Zr2TiV6Mn3 [Immm]; DFT (PBEsol); D(E) averaged from about 0.4 eV below to about 0.4 eV above E<sub>F</sub>: 1.055 states/eV per atom
C<sub>8</sub>H<sub>4</sub>P<sub>2</sub> [P2<sub>1</sub>/c, No. 14]; r2SCAN+D3(BJ) (remark: doubtful: it relaxed to a cell whose proportions differ from the given one's by over 8%); ΔE<sub>f</sub>: 0.30 eV atom⁻¹
CsSrH<sub>3</sub> [Pm-3m, No. 221]; GW (G₀W₀@PBE); calculated energy band gap: 4.88 eV
TaNbInC [P-3m1, No. 164]; MACE-MPA-0 (machine-learned potential); C44: 73.39 GPa; ν (Hill average): 0.288; v<sub>L</sub> (polycrystal): 5.196 km/s; polycrystalline shear wave velocity: 2.836 km/s; θ<sub>D</sub>^el: 372.8 K
LuNb<sub>2</sub>Al<sub>4</sub> [I4/mmm, No. 139], +3% biaxial (001) strain at constant perpendicular cell length; AM05; D(E) averaged from about 0.2 eV below to about 0.2 eV above E<sub>F</sub>: 0.528 states/eV per atom
MnCo2Ga3 [P4/mmm], at 4 GPa; PBEsol+DMFT; highest long-lived on-site d-electron moment in the paramagnetic (PM) phase: 2.237 μB; largest instantaneous d-electron local moment: 2.766 μB
AlP5N5As [P-6m2]; HSE06+D3(BJ); D(E) averaged from about 0.4 eV below to about 0.4 eV above E<sub>F</sub>: 0.318 states/eV per atom
NbGeO<sub>4</sub> [Cmmm, No. 65]; LAK (remark: doubtful: it includes the strain energy of another functional's geometry); ΔE<sub>f</sub>: -2.39 eV atom⁻¹
ZrRuZn<sub>5</sub> [P4/mmm, No. 123]; PET-OMat-S (machine-learned potential); frequency of the lowest Γ-point optical mode (negative values denote imaginary frequencies): 61.25 cm-1
manganese distannide (MnSn<sub>2</sub>) [I4/mcm, No. 140], (110) plane strained biaxially by -1.2%; r2SCAN meta-GGA; cell length a: 6.740 Å; cell parameter along the c axis: 5.587 Å; density ρ: 7.654 g/cm^3; avg. NN distance r<sub>NN</sub>: 2.852 Å; shortest Sn–X distance (X in the first shell): 2.865 Å; longest Sn bond length in the first coordination shell: 3.592 Å [lab value: unstrained MnSn2 (I4/mcm): a = 6.659, c = 5.447 Å (diffraction)]
C8H12S4 [P-1]; r2SCAN+D3(BJ)-ATM (remark: doubtful); CBM effective mass: 2.48 m_e
Sr<sub>2</sub>CuO<sub>2</sub>ClBr [I4mm, No. 107]; DFT (PBEsol); atomic volume: 18.3 Å³ per atom
LaV<sub>2</sub>O<sub>6</sub> [C2/m, No. 12], +3% biaxial (010) strain at constant perpendicular cell length; DFT (PBEsol); maximum spin magnetic moment on a single atom: 0.357 μB; E<sub>strained</sub> − E<sub>unstrained</sub>: 6.234 meV atom⁻¹; average in-plane stress (σ<sub>xx</sub> + σ<sub>yy</sub>)/2 (tensile > 0): 2.416 GPa
lithium aluminate (LiAlO<sub>2</sub>) [P6<sub>3</sub>/mmc, No. 194], external pressure of 8 GPa; r2SCAN meta-GGA; atomic volume: 9.3 Å³ per atom [lab value: LiAlO2 (P41212) at ambient pressure: volume = 10.43 Å³/atom (345 K, diffraction)]
MgLa2CoCd [P4/mmm]; MACE-MPA-0 (machine-learned potential); atomic volume: 28.2 Å³ per atom
orthorhombic Al₂Cu₂PtRu [Fmm2, No. 42]; DFT (PBEsol); atomic volume: 13.8 Å³ per atom